DFT results

According to HSEsol, In2O3 [Cmc21] (+1.5% biaxial strain in the (001) plane) (remark: doubtful) has a direction-averaged hole mass m_h (harmonic mean) of 2.815 m₀. At the HSE06 level, Sr2Cu2ZrSe5 [C2/m, monoclinic] shows a calculated VBM–CBM gap of 0.70 eV. According to PBEsol, Cs3MoO3H3 [R3, rhombohedral] (uniaxially strained by +1% along [1-100]) has an elastic strain energy of 0.132 meV/atom and a uniaxial tensile stress (negative in compression) of 0.289 GPa. According to r2SCAN, Ga2TeS [P4/mmm] has a formation enthalpy of -0.24 eV per atom. At the HSEsol level, CsRbMgCrH6 [P3m1, trigonal] (ferromagnetic (0001) sheets with alternating magnetization) shows a calculated VBM–CBM gap of 1.91 eV. According to r2SCAN, TaNbN [Cm, monoclinic] ((001)-plane biaxial strain: +1.5%) has a volume of 13.6 Å3/atom. According to PBEsol, YAu2Ga2 [P4/nmm] has a volume of 19.2 Å3/atom. According to HSE06, corundum-type Mg4Ta2O9 (at a pressure of 3 GPa) has a unit-cell parameter a of 5.125 Å, a unit-cell edge length c of 13.93 Å, a calculated density of 6.319 g/cc, an average nearest-neighbor distance ⟨d_NN⟩ of 1.955 Å, a shortest bond length from O to its first coordination sphere of 1.894 Å and a maximum first-shell bond length around oxygen of 2.176 Å. When Mg4Ta2O9 (P-3c1) at ambient pressure is measured, a = 5.161, c = 14.043 Å. At the PET-OMAD-S (machine-learned potential) level, NbMoIr6 [P-6m2, hexagonal] shows a formation enthalpy of -0.49 eV per atom. According to r2SCAN, Co3Ge [Cmcm, orthorhombic] (non-spin-polarized) has a volume of 10.9 Å3/atom. According to HSE06, InAl2P2Sb [Cm] has a calculated VBM–CBM gap of 1.69 eV. According to PBEsol, Li2Lu2Pd2SnSi [R3m, rhombohedral] has an average electron effective mass of 0.45 m₀.